Within r2SCAN+rVV10, BaS3 (barium trisulfide) (P-421m, No. 113) is found to have a calculated energy gap of 1.76 eV. Measurements on BaS3 (P-421m) find a band gap of 2.51 eV (nanostructure, diffuse reflectance).

Within DFT-HSE06, Si3Te2Se (P-3m1) is found to have a calculated energy gap of 0.00 eV.

Within DFT-HSE06, juangodoyite Na2Cu(CO3)2 (P21/c) is found to have a calculated energy gap of 3.74 eV.

Si2 Zr3 (P4/mbm, No. 127) was studied in revTPSS, where its calculated energy gap equals 0.00 eV.

Mg8 Pd1 Pt2 (C2/m, No. 12) was studied in DFT-r2SCAN, where its calculated energy gap equals 0.00 eV.

Pb1 Pr2 S8 Si2 (Cc, No. 9) was studied in GW (G₀W₀@HSE06) (remark: 4f levels left out), where its calculated energy gap equals 3.87 eV.

Within DFT-HSE06, Al2 As2 Ca1 O7 (R32, No. 155) is found to have a calculated energy gap of 5.54 eV.

Within DFT-HSE06, Hg2Mo2O7 (P-1) is found to have a calculated energy gap of 3.03 eV.

Within DFT-r2SCAN, C2H6TeI2 (dimethyltellurium diiodide) (C2/c, No. 15) is found to have a calculated energy gap of 2.15 eV.

Within DFT-HSE06, Ba1 N2 Ti1 (P4/nmm, No. 129) is found to have a calculated energy gap of 1.74 eV.

Within r2SCAN0, chalcopyrite BeSiAs2 (I-42d) is found to have a calculated energy gap of 2.44 eV.

Ga3 N4 Y1 (Cm, No. 8) was studied in DFT-r2SCAN, where its calculated energy gap equals 1.72 eV.

Ge1 In4 S4 (Pa-3, No. 205) was studied in DFT-HSE06, where its calculated energy gap equals 2.02 eV.

Mo2 Os1 Ta3 (P-3m1, No. 164) was studied in DFT-r2SCAN, where its calculated energy gap equals 0.00 eV.

Within DFT-HSE06, Cd3 Mn1 Te4 (Pmm2, No. 25) is found to have a calculated energy gap of 2.01 eV.

Cd1 Na2 O4 Si1 (I-42m, No. 121) was studied in G0W0 with spin-orbit coupling, where its calculated energy gap equals 4.80 eV.